compound & system & method & volume [Å³ per atom] & experiment \\
\hline
rock-salt lead telluride & - & DFT-LDA & 33 & volume 33.73 Å³/atom (diffraction) \\
spinel nickel germanate & under biaxial strain of +0.75% in the (001) plane & CHGNet 0.3.0 (machine-learned potential) & 10 & - \\